Calculated properties

Crystal, Symmetry, System, experimental value, Theory, Result
YbLa4Si3O13, "P63, #173", temperature: 300, -, Boltzmann equation in r2SCAN, "mean lattice thermal conductivity in r2SCAN at 300 K 1.46 W/(m K); lattice thermal conductivity in its worst direction at 300 K by the Boltzmann equation in r2SCAN 1.31 W/(m K); ratio of the best direction's lattice thermal conductivity to the worst's at 300 K by the Boltzmann equation in r2SCAN 1.35; mean width of the phonons, as a share of their frequency, in r2SCAN at 300 K 3.2 %; share of the lattice thermal conductivity that is tunnelling between modes at 300 K by the Boltzmann equation in r2SCAN 31.14 %"
strontium vanadium oxide SrV2O5, "Pmmn, #59", -, -, hybrid DFT (HSE06), free path beyond which half of the heat is carried at 300 K by the Boltzmann equation in HSE06 24.0 nm; share of the heat-carrying phonons' scattering that is by four-phonon collisions at 300 K by the Boltzmann equation in HSE06 6.3 %
smithite (AgAsS2), -, -, "band gap 1.95 eV (powder, diffuse reflectance absorption edge)", hybrid DFT (HSE06), calculated least direct gap 2.21 eV
WYBaKO6, "F-43m, #216", temperature: 300, -, Boltzmann equation in r2SCAN, "mean lattice thermal conductivity at 300 K by the Boltzmann equation in r2SCAN 3.65 W/(m K); lattice thermal conductivity in its worst direction at 300 K by the Boltzmann equation in r2SCAN 3.65 W/(m K); ratio of the best direction's lattice thermal conductivity to the worst's at 300 K by the Boltzmann equation in r2SCAN 1.00; mean width of the phonons, as a share of their frequency, at 300 K by the Boltzmann equation in r2SCAN 2.90 %; share of the lattice thermal conductivity that is tunnelling between modes at 300 K by the Boltzmann equation in r2SCAN 11.31 %"
CaPb2BiAuS5, Cm, -, -, rev-vdW-DF2, formation energy -0.8 eV/atom
ordered In0.5Ga0.5Te, "Pm, #6", -, -, phonons at Γ and the response to a field (r2SCAN+rVV10), "static permittivity, as AMSET was given it 10.6; polar phonon's effective energy 22 meV"
epsilon-SnCu3, "Pmmn, #59", -, -, "Ziman's formula (on r2SCAN's electron-phonon coupling, with PBEsol's spin-orbit correction)", "rise of the phonon-limited resistivity with temperature at 300 K in r2SCAN, with any correction for spin-orbit coupling 0.350 % per K"
TeSeO4, Cc, -, -, hybrid DFT (HSE06), calculated least direct gap 4.32 eV
manganese copper arsenide Mn3Cu2As3, "I4/mmm, #139", -, -, DFT (r2SCAN), shear modulus 35 GPa; Young's modulus 92 GPa
elpasolite ErNaCs2F6, -, -, -, "r2SCAN, at 300 K with vibrations", volume at 300 K with vibrations by r2SCAN 18.69 Å³ per atom
LiBa3Nb2O5(BO3)2F, Amm2, -, -, DFT (r2SCAN), "electronic permittivity 3.76; lowest optical vibration at Γ 51 cm⁻¹; highest vibration at Γ, with the longitudinal shift 1415 cm⁻¹; lowest polar vibration 57 cm⁻¹; static birefringence 8.49"
MgGaON, Pca21, -, -, r2SCANh, volume 12 Å³/atom